Computed values

1. gamma-nickel: LDA elastic constant C11 351.8 GPa, elastic constant C12 212.8 GPa, elastic constant C44 155.7 GPa, Poisson's ratio (Hill average) 0.310, longitudinal speed of sound in a polycrystal 6.503 km/s, transverse speed of sound in a polycrystal 3.411 km/s; vs measured: C11 = 247 GPa (fcc), C12 = 151 GPa, C44 = 124.7 GPa (single crystal, 293 K, adiabatic), Poisson's ratio = 0.31 (293 K), longitudinal speed of sound = 6.04 km/s (polycrystal, 295 K), transverse speed of sound = 3.13 km/s
2. β-Li3PO4 in Pmn21, +1.6% uniaxial strain along [001]: HSE06@PBE theoretical band gap 7.6 eV; vs measured: unstrained Li3PO4 (Pnma): optical gap = 8.37 eV (single crystal, 78 K, optical absorption edge at K = 100 cm-1)